First-principles data

When platinum monosilicide (P63mc) is calculated with PET-OMat-S (machine-learned potential) (remark: doubtful: it relaxed to a cell whose proportions differ from the given one's by over 8%), the formation energy is -0.40 eV per atom. When PtSi (Pnma) is measured, the formation enthalpy is -120 kJ/mol (298.15 K).

When Th2Sb2TeSe (P21/m) (external pressure of 3 GPa) is calculated with r²SCAN+rVV10, the calculated band gap is 0.00 eV.

When theta-tantalum(III) nitride (P-6m2) is calculated with CHGNet 0.3.0 (machine-learned potential) (remark: without LO-TO splitting), the maximum zone-center phonon frequency (no LO-TO splitting) is 536 cm^-1.

When ordered Sn0.5Si0.5P (P3m1) is calculated with HSE06, the calculated smallest valence-to-conduction band gap at the same k-point is 1.917 eV.

When HfSi3O8 (Cmmm) is calculated with PBEsol, the calculated smallest valence-to-conduction band gap at the same k-point is 3.125 eV.

We ran PBE on WTaIr2Co4 (Amm2) and found that its D(E) averaged from about 0.2 eV below to about 0.2 eV above E_F is 0.653 states/eV per atom, its spin polarization around the Fermi energy is 12.28 % and its largest atomic spin magnetic moment is 0.679 Bohr magnetons.

When AlCo4Ta (P-3m1) (antiferromagnetic order between adjacent (11-20) planes) is calculated with LDA (remark: doubtful: it includes the strain energy of another functional's geometry), the ΔE vs. the FM-initialized calculation is -5.50 meV per Co atom.

We ran PBE on ordered Zr0.5Ti0.5Si (Pmn21) (biaxial ε_∥ = +0.5%, (001) plane) and found that its volume is 16.5 Å³ per atom.

We ran PBEsol on VYAs2 (P4/mmm) (biaxial ε_∥ = -3%, (001) plane) and found that its lattice constant a is 3.747 Å, its unit-cell parameter c is 5.461 Å, its theoretical density is 6.275 g/cm3, its average nearest-neighbor distance ⟨d_NN⟩ is 2.649 Å, its min. Y–1NN distance is 2.649 Å and its largest Y–ligand distance in the first coordination shell is 2.730 Å.

We ran r2SCAN on Sc4ZnMgO8 (F-43m) (-2.4% [001] uniaxial strain) and found that its electron effective mass is 0.63 m_0.

When Sc3YIn4N8 (P3m1) is calculated with PBEsol, the volume is 15.2 Å³ per atom.

When zinc germanium dinitride (Ima2) (external pressure of 5 GPa) is calculated with r2SCAN, the largest Zn–ligand distance in the first coordination shell is 2.045 Å and the (V − V_0)/V_0 is -6.076 %.

We ran PBE on ordered Mg0.5Zn0.5O (P3m1) and found that its polycrystalline shear modulus in the Voigt-Reuss-Hill approximation is 42.27 GPa, its aggregate Young's modulus Y (VRH) is 113.6 GPa and its total energy with respect to the R3m structure is -22.04 meV/atom.

We ran MACE-MPA-0+D3(BJ) (machine-learned potential) on CdSn2ZnO4 (Imm2) (at 6 GPa) and found that its volume is 14.6 Å³ per atom.

We ran PBEsol on HfGeO4 (R-3m) (on the lattice of HfZrO4) and found that its hole eff. mass (directional harmonic avg.) is 0.996 m_0.

When PdCo (P-6m2) is calculated with PET-OMat-S (machine-learned potential), the formation energy is 0.10 eV per atom.

When KCo2In9 (P6/mmm) is calculated with MACE-MPA-0 (machine-learned potential), the volume is 24.6 Å³ per atom. As measured, it has a volume of 23.63 Å³/atom (293 K, diffraction).

We ran HSE06@PBE on Sr3P4 (Fdd2) (+4.5% [001] uniaxial strain) and found that its calculated smallest valence-to-conduction band gap at the same k-point is 1.749 eV.

When rutile titanium(IV) oxide is calculated with r2SCAN (remark: doubtful), the lowest q = 0 optical phonon frequency ν_opt (minus sign if imaginary) is 77.00 cm^-1.

We ran r2SCAN on Nb2CN (Fd-3m) (remark: doubtful: it includes the strain energy of another functional's geometry) and found that its relative energy vs. R-3m ordering is 9.169 meV/atom.

When AlZr2N MAX phase is calculated with WC, the D(E) averaged from about 0.2 eV below to about 0.2 eV above E_F is 0.388 states/eV per atom.

When In5GaTe2Se4 (P3m1) (+0.5% uniaxial strain along [11-20]) is calculated with PBE+D3(BJ) (remark: doubtful: the gap is so narrow that the bands may be crossed or inverted), the calculated smallest valence-to-conduction band gap at the same k-point is 0.174 eV.

We ran MACE-MPA-0 (machine-learned potential) on ZrHfPb2O6 (R3m) and found that its polycrystalline shear modulus in the Voigt-Reuss-Hill approximation is 57.30 GPa, its aggregate Young's modulus Y (VRH) is 149.3 GPa, its C11 is 231.5 GPa, its C12 is 96.81 GPa, its C13 is 78.02 GPa and its C33 is 179.9 GPa.

We ran HSE03 on ordered MgS0.5Se0.5 (P3m1) and found that its calculated band gap is 3.54 eV.